Formula & Symmetry & Case & Method & Volume [Å³/atom] & observed \\
\hline
MnCr$_{2}$Se$_{4}$ & Fd$\bar{3}$m, #227 & - & r²SCAN+rVV10 & 21.4 & - \\
VOF & P2$_{1}$/c, #14 & - & r²SCAN+U & 11.0 & - \\
YFe$_{3}$Ir$_{2}$ & P6/mmm, #191 & - & PBE & 15.9 & - \\
CeRu5Al4 intermetallic & C2/m & spin-paired calculation & r2SCAN & 14.5 & - \\
PbLaO$_{2}$Cl & P2$_{1}$/m, #11 & - & r²SCANh & 22.6 & - \\
K$_{2}$B$_{2}$S$_{3}$O$_{13}$ & C2, #5 & - & r2SCAN & 13.2 & - \\
LiO$_{3}$ & Imm2, #44 & - & r²SCAN+rVV10 & 9.4 & volume = 9.78 Å³/atom (diffraction) \\
MoRePt$_{2}$ & Pmm2, #25 & - & r2SCAN & 14.9 & - \\
Sc4Pt7Ga6 & Im-3m & - & PBE & 16.8 & - \\
Li$_{2}$FeSbO$_{6}$ & R3, #146 & - & PBE & 9.7 & - \\
KSi$_{2}$O$_{4}$(OH) & P2$_{1}$2$_{1}$2$_{1}$, #19 & - & r²SCAN+rVV10 & 13.1 & - \\
LiSc3Mg3Si2 & P-62m & - & PBE & 19.4 & - \\
Cu$_{2}$HgCl$_{4}$ & I$\bar{4}$2m, #121 & - & r²SCAN+rVV10 & 22.9 & - \\
Ag$_{2}$Te & P2$_{1}$2$_{1}$2$_{1}$, #19 & no spin & r²SCAN+rVV10 & 22.7 & Ag2Te (P21/c): volume = 22.61 Å³/atom (diffraction) \\
K$_{2}$Ca$_{3}$Ge$_{8}$ & P1, #1 & - & r2SCAN & 28.0 & - \\
Ni3CoMn4Te4 & P-43m & - & PBE & 17.8 & - \\
beta-Pb$_{3}$(PO$_{4}$)$_{2}$ & - & - & r2SCAN & 13.6 & Pb3(PO4)2 (C2/c): volume = 13.91 Å³/atom (298 K, diffraction) \\
CsAuO$_{2}$ & Pmmm, #47 & - & r2SCAN & 19.8 & - \\
SrCoIn$_{5}$ & P4/mmm, #123 & - & r2SCAN & 23.7 & - \\
Lu$_{7}$Te$_{8}$I$_{5}$ & Cm, #8 & - & r²SCAN+D4 & 36.1 & - \\
BaFeO4 & I41/amd & - & PBE & 18.0 & BaFeO4 (Pnma): volume = 15.08 Å³/atom (diffraction) \\
Cs2LiScBr6 & P-3m1 & - & r²SCAN+rVV10 & 31.7 & - \\
MgZn$_{2}$BeTe$_{4}$ & I$\bar{4}$, #82 & - & HSEsol & 27.5 & - \\
NaTaO$_{2}$ & P6$_{3}$/mmc, #194 & - & r2SCAN & 10.8 & - \\